Simulation summary

At the DD-r2SCANH with spin-orbit coupling level, NaLaS2 (R-3m, No. 166) shows a calculated band gap of 4.10 eV.
According to HSE06 hybrid DFT, Ge2Te3Br4 (P-3m1) has a calculated band gap of 0.85 eV.
At the HSE06 hybrid DFT level, LiZnPS4 (I-4) shows a calculated band gap of 3.80 eV. Experiment gives LiZnPS4 (I-4) a band gap of 3.38 eV (powder, optical gap).
According to HSE06 hybrid DFT, Ag2HgSnTe4 (I-42m) has a calculated band gap of 0.00 eV.
At the DD-RSH-CAM with spin-orbit coupling level, cubic Mg3AsBr3 shows a calculated band gap of 2.71 eV.
At the G0W0 with spin-orbit coupling level, RbAu (Pm-3m, No. 221) shows a calculated band gap of 1.31 eV.
At the HSE06 hybrid DFT level, YCl3 (R-3c) shows a calculated band gap of 5.89 eV.
According to HSE06 hybrid DFT, Y2ONCl (P3m1, No. 156) has a calculated band gap of 3.99 eV.
According to HSE06 hybrid DFT, RbNaZnTe2 (C2/m, No. 12) has a calculated band gap of 2.84 eV.
At the HSE06 hybrid DFT level, K2SnH2S3 (P1, No. 1) shows a calculated band gap of 2.85 eV.
According to HSE06 hybrid DFT, TlZn2(BO3)Br2 (R3, No. 146) has a calculated band gap of 4.49 eV.
At the r2SCAN meta-GGA level, Pb2GaNbO6 (C2, No. 5) (nonmagnetic calculation) shows a calculated band gap of 2.76 eV.